Simulation summary

r2SCAN gives In<sub>2</sub>SbBi in I-42d a bulk modulus of 40 GPa.
r2SCAN predicts that the V-Mo compound V<sub>3</sub>Mo in Immm has a near-Fermi-level density of states (DOS, window half-width ≈ 0.2 eV) of 1.245 states/eV per atom, an average Fermi velocity of 3.432 10⁵ m/s, an isotropically averaged Drude plasma energy of 6.034 eV and a product of resistivity and electron mean free path, averaged over directions of 5.758 10⁻¹⁶ Ω m².
rev-vdW-DF2 predicts that Sc<sub>2</sub>Se<sub>3</sub> (scandium selenide) in P-3m1 has a computed band gap of 1.14 eV. In the lab, Sc2Se3 (Fddd) shows a band gap of 2.13 eV.
MACE-MPA-0 (machine-learned potential) predicts that RbAuSeS<sub>2</sub> in C2/c (remark: doubtful: it relaxed to a cell whose proportions differ from the given one's by over 8%) has a bulk modulus of 12 GPa.
r2SCAN gives HfZrSi4C6 in Cm a volume per atom of 12.1 Å^3/atom.
HSE06 gives LaCuNiGe<sub>2</sub> (lanthanum copper nickel germanide) in I-4m2 (at the lattice parameters of LaCuAuGe<sub>2</sub>) a near-Fermi-level density of states (DOS, window half-width ≈ 0.2 eV) of 0.369 states/eV per atom.
revPBE0 predicts that Hg<sub>2</sub>ZnSe<sub>2</sub>Te in I-4m2 has a volume per atom of 29.5 Å^3/atom.
PET-MAD-S 1.6 (machine-learned potential) gives the Ta-Nb-Cu-Al compound TaNbCuAl<sub>3</sub> in R3m (uniaxial [1-100] strain of -1%) a volume per atom of 14.8 Å^3/atom.
PET-OMat-S (machine-learned potential) gives Mg2ZnCdIn2 in P-4m2 a highest Gamma-point phonon wavenumber of the calculated cell of 199.5 cm⁻¹.
HSE06 predicts that ordered Mg<sub>0.4</sub>Cd<sub>0.6</sub>Te in I-4m2 has a computed band gap of 2.14 eV. As measured, Mg0.4Cd0.6Te (alloy, F-43m) has a band gap of 2.35 eV (film, 5 K).
r²SCAN+D3(BJ) gives Hf<sub>2</sub>PtS<sub>5</sub>Se in P3m1 (under uniaxial strain of +2% in the [1-100] direction, other dimensions fixed) a lowest zone-center optical phonon frequency (negative if imaginary) of 19.47 cm⁻¹.
r2SCAN predicts that CsLiOsO<sub>4</sub> (cesium lithium osmium oxide) in I-4 (remark: doubtful) has a hole effective mass (harmonic mean over directions) of 8.454 m0.
PET-OMat-S (machine-learned potential) gives NaAsTe<sub>2</sub> in R-3m a bulk modulus of 31 GPa.
vdW-DF2 predicts that the Nb-W compound Nb<sub>3</sub>W<sub>5</sub> in Im-3m (remark: without LO-TO splitting) has a highest phonon wavenumber at q = 0 (without LO–TO splitting) of 240 cm⁻¹.
r²SCAN+rVV10+SOC gives ordered SnS<sub>0.5</sub>Se<sub>0.5</sub> in C2/m a formation energy from the elements of -0.45 eV atom⁻¹.
LDA gives InAlSe2 in R3m a lowest zone-center optical phonon frequency (negative if imaginary) of 47.32 cm⁻¹.